Compound, Symmetry, Case, Theory, Remark, Result, lab value
Mg4VO5, I4/m, -, HSE06, -, theoretical least direct gap 3.30 eV, -
Co7Al3, C2/m, (100) surface, r²SCAN, -, work function 4.40 eV, -
tetragonal Ga2Nb3, P4/mbm, (100) surface, r²SCAN, -, surface energy 2.40 J/m², -
monoclinic Mn2NbP12, C2/c, (10-1) surface, r²SCAN, "on (10−1), next to P", barrier to splitting adsorbed NH3 in r2SCAN 0.74 eV; energy of NH3's fragments side by side in r2SCAN -0.77 eV; transition-state energy for splitting NH3 in r2SCAN -0.292 eV, -
Y7CuMn8Te8O48, P1, -, r2SCAN+U, -, volume 12.3 Å³ per atom, -
K2Zn2Se3, C2/c, -, G0W0@r2SCAN (with r2SCAN's spin-orbit coupling added), -, theoretical least direct gap by G0W0 with spin-orbit coupling 3.11 eV; theoretical excess of the least direct gap over the band gap by G0W0 with spin-orbit coupling 0.00 eV, -
Ba3SiS5, Pnma, -, r2SCAN+rVV10, -, volume 26.9 Å³ per atom, volume = 27.44 Å³/atom (diffraction)
hexagonal C2GeTa3, P63/mmc, -, r²SCAN, -, elongation of the equilibrium shape 1.16; flatness of the equilibrium shape 1; share of the equilibrium shape on its main form of face 47 %; mean surface energy of the equilibrium shape 1.902 J/m²; formation energy of a 5 nm particle -0.354 eV per atom; sphericity of the equilibrium shape 0.93, -
tetragonal Rb4S4Si, P42/nmc, -, evGW0, -, theoretical band gap 5.15 eV, -
tetragonal AsLa5Se4, I4/mmm, -, r2SCAN+rVV10, -, bulk modulus 75 GPa, -
O3-Na3Ni2O6Sb, -, -, r²SCAN, -, magnetic moment 0.00 μB per atom, -
tetragonal Na16PRb8Sb7Se32, I-42m, (101) surface, r²SCAN, -, surface energy 0.26 J/m², -
monoclinic B2Ni3Zn, C2/m, "(11-3) surface, spin-paired calculation", r²SCAN, -, work function 5.08 eV, -
rhombohedral La4N3, R-3m, -, r2SCAN+rVV10, -, theoretical band gap 0.00 eV, -
tetragonal CuInS4Sn, P4122, (211) surface, r²SCAN, -, surface energy 0.51 J/m², -
monoclinic GeS5Sc6, C2/m, -, r²SCAN, -, density 3.81 g/cm³; energy above competing phases 7 meV/atom; cohesive energy 5.49 eV/atom; states at Fermi level 0.43 per eV per atom, -
hexagonal MoNiP2, P63/mmc, (0001) surface, RPBE, -, adsorption energy of N by RPBE 0.75 eV; adsorption energy of O by RPBE 0.22 eV; adsorption energy of N less that of O by RPBE 0.53 eV, -
monoclinic O7PbTi3, P21/m, -, r2SCAN+rVV10, -, magnetic moment 0.00 μB per atom, -
hexagonal AgHf2N, P63/mmc, (10-11) surface, r²SCAN, -, surface energy 1.81 J/m², -
hexagonal NiYZn, P-62m, -, r²SCAN, -, volume 17.6 Å³ per atom, -
Mn4FeGa, C2/m, no spin, r²SCAN, -, formation energy 0.51 eV per atom, -
trigonal CaCrO6Te, P-31c, (10-12) surface, "HSE06, as a correction to r2SCAN+rVV10", -, ionisation energy by HSE06 7.83 eV; electron affinity by HSE06 at the most stable face 5.05 eV, -
chalcopyrite CaGeN2, -, -, r2SCAN+rVV10, -, volume 13.0 Å³ per atom, -
monoclinic Ni2Sb3Te, Pm, -, r²SCAN, -, volume 21.6 Å³ per atom, -
β-CdP2, -, -, HSE06, -, theoretical band gap 2.13 eV, "band gap = 2.02 eV (single crystal, 293 K)"
orthorhombic F6FeNaSr, P212121, -, PBEsol, the magnetic order is undecided, largest atomic moment 3.88 μB; magnetisation 0.22 T; lead of parallel spins over the best other order 0.0 meV per magnetic atom, -
orthorhombic Ga2Sb2Y5, Cmce, -, r²SCAN, -, formation energy -1.01 eV per atom, -
Na2PdP2O7, C2/c, -, HSE06, -, theoretical least direct gap 3.76 eV; theoretical band gap with spin-orbit coupling 3.68 eV, -
monoclinic Hf7LuN16Sr8, C2/m, (13-1) surface, r²SCAN, -, surface energy 1.00 J/m², -
rutile GeO2, P42/mnm, neutral vacancy on the O sublattice, r²SCAN, -, change of the net moment by a vacancy 0.00 μB, -
cubic Ca6O8Sn, Fm-3m, -, HSE06, -, volume 14.4 Å³ per atom, -
hexagonal C2FKO6Pb2, P63/mmc, -, r2SCAN+rVV10, -, formation energy -1.80 eV per atom, -